DFT results

Formula & Space group & Case & Method & Calculated band gap [eV] & experiment \\
\hline
KCuO & I4/mmm, no. 139 & - & HSE06 & 2.93 & - \\
InHf2SbO8 & C2/c & - & HSE06 & 5.12 & - \\
AcRu$_2$B$_2$ & I4/mmm, no. 139 & - & r2SCAN & 0.00 & - \\
Al$_4$CO$_4$ & Cmc2$_1$, no. 36 & start: r²SCAN & GW (G0W0 from r²SCAN) & 6.26 & - \\
NaYS$_2$ & R-3m, no. 166 & - & HSE06 & 3.23 & NaYS2 (R-3m): band gap 4.01 eV (doped, band edge in photoluminescence excitation) \\
Bi$_2$InS$_4$Cl & C2/m, no. 12 & - & DD-RSH-CAM with spin-orbit coupling & 2.15 & - \\
Ti$_6$Sn$_2$C$_5$ & P-3m1, no. 164 & - & r2SCAN & 0.00 & - \\
RaBeSe$_2$ & P2$_1$/c, no. 14 & - & HSE06 & 3.28 & - \\
YBi$_2$O$_4$Cl & P4/mmm, no. 123 & start: r²SCAN & GW (G0W0 from r²SCAN) & 2.86 & band gap 2.5 eV (powder, diffuse reflectance) \\
TiGe$_3$O$_8$ & P-4m2, no. 115 & - & r²SCAN+rVV10 & 3.44 & - \\
rock-salt CsH & - & - & HSE06 & 3.22 & band gap 4.4 eV (at zero pressure) \\
SrSnAs2 & I4/mcm & - & HSE06 & 0.39 & - \\
ordered In$_{0.25}$Ga$_{0.75}$Se & P3m1, no. 156 & - & HSE06 & 1.53 & - \\
Mg2(PO4)(OH) & Pnma & - & evGW0 & 9.20 & - \\
LaSBr & R-3m, no. 166 & - & r²SCAN+rVV10 & 3.24 & - \\
YAuTl & F-43m, no. 216 & - & r2SCAN & 0.00 & - \\
ThOTe & P4/nmm, no. 129 & - & HSE06 & 0.89 & optical gap 1.45 eV (at an unstated temperature, by optical absorption, on a single crystal) \\
alpha-Pb$_3$V$_2$O$_8$ & C2, no. 5 & - & HSE06 & 4.05 & - \\
wurtzite MgTe & P63mc & - & HSE06 & 3.37 & band gap 3.49 eV (β, wurtzite, direct) \\
double perovskite Ba$_2$YTaO$_6$ & Fm-3m, no. 225 & - & DD-r²SCANH with spin-orbit coupling & 5.90 & band gap 4.6 eV (powder, diffuse reflectance) \\
Sc$_4$Ru$_7$Ge$_6$ & Im-3m, no. 229 & - & r2SCAN & 0.00 & - \\
Na3TlI4 & Cmcm & - & r²SCAN+rVV10 & 2.54 & - \\
ilmenite-type ZnGeO$_3$ & - & - & HSE06 & 4.45 & - \\
CsCl-type NpAs & - & - & r2SCAN & 0.00 & - \\
Tl$_2$SrF$_4$ & I4/mmm, no. 139 & - & vdW-DF-cx & 3.26 & - \\
CsRbZnO$_2$ & Ima2, no. 46 & - & r2SCAN & 2.60 & - \\
NaInSe$_2$ & R-3m, no. 166 & - & r2SCAN & 1.49 & - \\
K$_3$VO$_4$·3H$_2$O & R3, no. 146 & - & r2SCAN & 4.50 & - \\
Ba3Al2Ge2 & Immm & - & r²SCAN+rVV10 & 0.00 & - \\
KAcRh4As4 & Cmmm & - & r²SCAN+rVV10 & 0.00 & - \\
Ba$_3$Ag$_4$S$_5$ & P-1, no. 2 & - & HSE06 & 1.80 & - \\
BaAgP7 & P21/m & - & HSE06 & 1.78 & - \\